With MACE-MPA-0 (machine-learned potential), we obtain for the (11-20) facet of InN (indium nitride) (3.5 Å film) a surface energy of 1.01 J m⁻².

With HSE06 hybrid DFT, we obtain for a (001) film of InCl (about 9 Å thick) a theoretical energy band gap of 2.28 eV.

When GaSe (P63/mmc) is measured, the volume is 24.24 Å³/atom (diffraction). With rev-vdW-DF2, we obtain for gamma-gallium selenide a volume per atom of 24.9 Å3/atom.

Calculations on a nanosheet of MgCl2 (magnesium chloride) (Pmma, No. 51) (1 layer) with HSE06 hybrid DFT yield an IP of 8.53 eV.

Calculations on a neutral V_{Si} center (site 2 of 2) in C3NbSi2 (P3m1, No. 156) (24-atom cell) with MS2 yield a DOS near EF (about ±0.4 eV) of 0.259 states/eV per atom.

Calculations on AsBrCrCu (R3m, No. 160) with DFT (PBE) (remark: doubtful) yield a hole effective mass mh* harmonically averaged over directions of 1.734 m₀.

Calculations on CdHgIP (Pmm2, No. 25) with DFT (PBEsol) yield a G_VRH of 12.42 GPa, an isotropic Young's modulus in the Voigt–Reuss–Hill (VRH) scheme of 33.42 GPa and a Hill-averaged Poisson ratio of 0.345.

In the lab, undoped MoS4W (alloy, P63/mmc) shows a band gap of 1.4 eV (photoluminescence at ambient conditions). Calculations on a Cr_{Mo} center in MoS4W (P-3m1, No. 164) (1 in 8) with HSE06 hybrid DFT (remark: doubtful) yield a theoretical largest gap near EF of 0.906 eV and a theoretical occupied-unoccupied gap of 0.906 eV.